{"compound": "orthorhombic ZrSnS₃Se", "space_group": "Pmn2₁", "system": "atomically thin sheet, 2 ML", "method": "HSE06+D3", "remark": "doubtful", "EA [eV]": 5.97}
{"compound": "Fr2SnI4", "system": "(100) film, about 9 Å thick (on the ordered crystal's own axes), with Cl for the outermost I", "method": "r²SCAN", "EA [eV]": 3.06}
{"compound": "InSbS3", "space_group": "C2/m", "system": "sheet, 1 layer", "method": "TASK", "EA [eV]": 4.10}
{"compound": "monoclinic Ba₂CaUO₆ (010)", "space_group": "P2₁/c", "system": "12.2 Å slab", "method": "r²SCAN+D3(BJ)", "EA [eV]": 3.29}
{"compound": "monoclinic CaTl₂Br₄ (100)", "space_group": "C2/m", "system": "12.2 Å slab", "method": "LDA", "EA [eV]": 3.20}
{"compound": "trigonal BaBi₂O₆ (101̄1)", "space_group": "P3̄1m", "system": "7.4 Å slab", "method": "LDA", "EA [eV]": 5.54}
{"compound": "hexagonal strontium monotelluride (101̄0)", "space_group": "P6₃/mmc", "system": "11.9 Å slab", "method": "r²SCAN", "EA [eV]": 3.11, "experiment": "SrTe (Fm-3m): electron affinity 2.4 eV (temperature dependence of conductivity and thermionic emission)"}
{"compound": "hexagonal diamond elemental silicon (101̄1)", "space_group": "P6₃/mmc", "system": "film thickness: 13.2 Å, termination: H", "method": "HSE06", "EA [eV]": 3.60}
{"compound": "trigonal Hg₃S₂Se (112̄0)", "space_group": "P3m1", "system": "4.2 Å slab", "method": "r²SCAN+D4", "EA [eV]": 4.23}
{"compound": "monoclinic Ba₂BiSbO₆ (010)", "space_group": "C2/m", "system": "9.0 Å slab", "method": "BEEF-vdW", "EA [eV]": 4.15}
{"compound": "orthorhombic CsRbPdSe₂ (010)", "space_group": "Imm2", "system": "19.0 Å slab", "method": "HSE06", "EA [eV]": 3.25}
{"compound": "rhombohedral GeHfO₃ (112̄0)", "space_group": "R3m", "system": "11.5 Å slab", "method": "sX-LDA", "EA [eV]": 2.66}